Simulation summary

Crystal	Space group	Case	Functional	Result	lab value
Cu2ZnSnTe3Se	P1	-	r2SCAN	density 5.90 g cm⁻³; E_hull (compound itself excluded from the hull) 36 meV atom⁻¹; E_coh 3.05 eV/atom	-
WMo7(P2O7)8	P-1	-	r2SCAN+U	computed band gap 1.0 eV	-
Cr3Ir	Pm-3n	(110) surface	r2SCAN	work function φ 4.0 eV	-
Zn12W11TeO48	C2	-	r2SCANh	computed fundamental gap including spin–orbit effects 4.16 eV; density 7.83 g cm⁻³; E_hull (compound itself excluded from the hull) -2 meV atom⁻¹	-
Lu16TaV15O64	I-4m2	-	HSE06	computed band gap 4.5 eV	-
Cu5Au	Cmmm	-	r2SCAN	cell volume per atom 13 A^3/atom	-
Mg2SnS4	Pnma	-	r2SCAN	shear modulus 29 GPa; Young's modulus 73 GPa	-
Cs4Cu3F10	C2/m	-	r2SCAN+U+rVV10	enthalpy of formation -2.5 eV/atom	-
GdNi2Al3	P6/mmm	(10-10)-oriented surface	r2SCAN	surface energy 1.7 J/m²	-
Sc2ZnAl3Ge4	Pm	-	r2SCAN	density 4.60 g cm⁻³; E_hull (compound itself excluded from the hull) -1 meV atom⁻¹; E_coh 3.98 eV/atom; density of states at the Fermi energy 0.24 per eV per atom	-
Sc4AuGa3	Pm	-	r2SCAN+rVV10	cell volume per atom 20 A^3/atom	-
ScSbTe3	P21/m	-	HSE06	computed band gap 0.9 eV	-
Rb2HgSiSe4	I-42m	-	HSE06	computed band gap 2.8 eV	-
La2Ge5	Cmmm	-	r2SCAN+rVV10	cell volume per atom 23 A^3/atom	-
KGaGeSe4	Pnnm	-	r2SCAN+rVV10	enthalpy of formation -0.8 eV/atom	-
MnSiO3	C2/c	-	a learned potential, on slabs that it relaxed and DFT didn't	area-weighted surface energy of the Wulff shape (MLIP-relaxed slabs, no DFT relaxation) 1.08 J/m²; Wulff area fraction of the main facet family from slabs relaxed with a machine-learning potential but not with DFT 52 %; flatness of the Wulff polyhedron based on surface slabs relaxed only with a machine-learned force field 1.16; Wulff shape elongation (MLIP-relaxed slabs, no DFT relaxation) 1.23; Wulff shape sphericity (MLIP-relaxed slabs, no DFT relaxation) 0.89	-
InOF	Fddd	start: r²SCAN	GW (G0W0@r2SCAN)	computed band gap 3.8 eV	-
Na2SO3	P-3	spin polarization neglected	r2SCAN	computed band gap 5.4 eV	-
AgSbSe	Pnma	interstitial S	the study of a defect (r2SCAN+rVV10, against HSE06's band edges)	defect formation energy for a midgap Fermi level, minimized over the allowed atomic chemical potentials 1.38 eV; interstitial E_f at EF = Eg/2 (elemental chemical potential) 0.85 eV	-
NiC8O2N6H12S2	P21/c	-	r2SCAN+rVV10	magnetic moment 0.0 Bohr magnetons per atom	-
Ca4RhZn	C2/c	-	r2SCAN	surface energy γ of the lowest-energy face in its most stable termination 0.45 J/m²; work function ϕ of the energetically favoured termination of the easiest-to-form crystal face 2.72 eV	-
AuCu3-type ScIn3	-	-	LDA	magnetic moment 0.0 Bohr magnetons per atom	-
YZn3	Pnma	-	r2SCAN	enthalpy of formation -0.4 eV/atom	formation enthalpy -158.2 kJ/mol (powder, 298 K, zinc vapour pressure by dew point)
ScInTe2	R-3m	-	r2SCANh	density 5.57 g cm⁻³; E_hull (compound itself excluded from the hull) 31 meV atom⁻¹	-